Calculations on Sr2CaMgCu4Sb4 (C2/m) with BEEF-vdW yield a density of states within about 0.4 eV of the Fermi level of 0.114 states/eV per atom.
Calculations on MgTiF6 (P-31c) (-1.5% [0001] uniaxial strain) with PET-MAD-S 1.6 (machine-learned potential) yield an energy relative to the unstrained cell of 0.852 meV/atom and a uniaxial stress, positive in tension of -1.489 GPa.
With EAM (force field), we obtain for Ti3MoCo4 (R-3m) a lowest optical phonon at the zone centre (negative if imaginary) of 109.0 cm⁻¹.
Calculations on Ga2B2P3Sb (R3m) (+1.5% biaxial strain in the (0001) plane) with TASK yield a hole mass (harmonic mean over directions) of 0.213 m_e.
Calculations on Ga2AlN2P (P3m1) with M06-SX yield a calculated band gap of 0.00 eV.
Calculations on Ge6SSe4Te (Cm) (at 1.5 GPa) with HSE06 yield a calculated band gap of 0.45 eV.
Calculations on Li2SrNb2O7 (I4/mmm) with WC yield a mean electron effective mass of 0.39 m_e.
With r2SCAN, we obtain for SrPdSb2O6 (R3) (remark: doubtful: two programs disagree under PBEsol) a mean distance to the nearest neighbour of 2.060 Å, a lattice constant c of 14.44 Å and a mean distance from the Sb site to its 6 nearest neighbours of 2.393 Å.
With HSE06+D3, we obtain for C8H8O2Te2 (P-1) (+1% biaxial strain in the (001) plane) a longest distance from Te to its first shell of neighbours of 2.123 Å.
Calculations on BaNiPdP4 (I-4m2) (-0.5% [100] uniaxial strain) with HSEsol yield a calculated band gap of 0.00 eV.
With EAM (force field), we obtain for Pd5Cu4 (I4/mmm) a lowest optical phonon at the zone centre (negative if imaginary) of 110.8 cm⁻¹.
Calculations on Sr3Cr2N8 (R-3m) (with the lattice vectors of Sr3Cr2O8) with r2SCAN yield a net magnetic moment of 0.46 μB/atom.
With BEEF-vdW, we obtain for InB4N2As3 (R3m) a formation energy of 0.20 eV/atom.
With SevenNet-l3i5 (machine-learned potential), we obtain for MnZn2 (Pmn2_1) a lowest optical phonon at the zone centre (negative if imaginary) of 47.26 cm⁻¹.
With PBEsol, we obtain for TiNi2Zn3 (P4/mmm) a volume of 12.6 Å³/atom.
With GW (G0W0@r²SCAN), we obtain for CdB2O4 (I4/m) (-3.6% uniaxial strain along [001]) a calculated band gap of 4.88 eV.
Calculations on TaCo3 (Pmmn) with r2SCAN yield a density of states within about 0.2 eV of the Fermi level of 0.718 states/eV per atom, a spin polarisation near the Fermi level of -50.78 %, a shear modulus (Hill average) of 89.11 GPa, a Young's modulus (Hill average) of 234.9 GPa, a largest spin moment on one atom of 1.500 μB and a Poisson's ratio (Hill average) of 0.318.
With r2SCAN, we obtain for B2 RhAl (under biaxial strain of +1% in the (110) plane) a density of 8.069 g/cm³, a mean distance to the nearest neighbour of 2.575 Å, a shortest distance from Al to its first shell of neighbours of 2.575 Å, a longest distance from Al to its first shell of neighbours of 2.605 Å and a strain normal to the (110) plane of -0.748 %. As measured, unstrained RhAl (Pm-3m) has a density of 8.1 g/cm³ (X-ray).
With HSE06, we obtain for Li2HgGeS2Se2 (Fmm2) a longest distance from S to its first shell of neighbours of 2.623 Å.
Calculations on Al4N2PAs (Pmm2) with r²SCAN+D3(BJ) yield a median energy of the optical transitions of 4.812 eV.
With MVS, we obtain for C4H9N (P21/c) (+4.5% shear strain between [100] and [010]) (remark: doubtful: the cell may not be fully relaxed) a calculated band gap of 4.80 eV.
With r2SCAN, we obtain for BTl3Al3Sb7 (R3m) a density of 5.947 g/cm³, a mean distance to the nearest neighbour of 2.671 Å, a lattice constant a of 4.423 Å, a lattice constant c of 76.99 Å and a mean distance from the Tl site to its 4 nearest neighbours of 2.824 Å.
With HSE06, we obtain for MnRu2Co3 (C2/m) a calculated band gap of 0.00 eV.
Calculations on Cu6AgAuZn4 (I4/mmm) with PBEsol yield a lowest optical phonon at the zone centre (negative if imaginary) of 33.84 cm⁻¹.
With MACE-MPA-0 (machine-learned potential), we obtain for LaPtAlO6 (P312) (under biaxial strain of -2% in the (10-10) plane) an energy relative to the unstrained cell of 5.985 meV/atom and a mean in-plane stress, positive in tension of -3.628 GPa.
With MACE-MPA-0 (machine-learned potential), we obtain for NbB2 (P6/mmm) (on the lattice of CrB2) a lowest optical phonon at the zone centre (negative if imaginary) of 552.9 cm⁻¹.
With r²SCAN+rVV10, we obtain for FeBi2F8 (C2/m) (under biaxial strain of +1% in the (001) plane) a net magnetic moment of 0.36 μB/atom.
With PBEsol, we obtain for Zr3Se5Te (R3) (-4.5% (0001) biaxial strain, out-of-plane dimension fixed) a density of states within about 0.2 eV of the Fermi level of 0.215 states/eV per atom.
Calculations on CO2 (R-3c) (1 GPa) with rVV10 (remark: without LO-TO splitting) yield a highest zone-center phonon frequency of 2319 cm-1. In experiments on CO2 (alpha-CO2 (cubic), Pa-3), the highest zone-centre phonon is 2344 cm⁻¹ (film, 65 K, infrared transmission spectroscopy).
With PBEsol, we obtain for Ag2CdSiSTe3 (P1) (P1 chemical order, 50% hetero-pairs) (remark: doubtful: the gap is so narrow that the bands may be inverted) a hole mass (harmonic mean over directions) of 0.322 m_e.
With mTASK, we obtain for orthorhombic FeSi2 a calculated band gap of 1.27 eV. In experiments on FeSi2 (Cmce), the band gap is 0.89 eV (β, direct, optical absorption).
With r²SCAN+D3(BJ), we obtain for Y2Pd3ZnSi4 (P-4m2) (under biaxial strain of -1% in the (001) plane) a density of states within about 0.2 eV of the Fermi level of 0.291 states/eV per atom and a mean in-plane stress, positive in tension of -0.332 GPa.